LaNbO4 in Cmmm, on the lattice of YNbO4 by RPBE => computed band gap 2.1 eV [experimental value: unstrained LaNbO4 (monoclinic fergusonite, C2/c): band gap = 4.35 eV (powder, UV-vis diffuse reflectance)]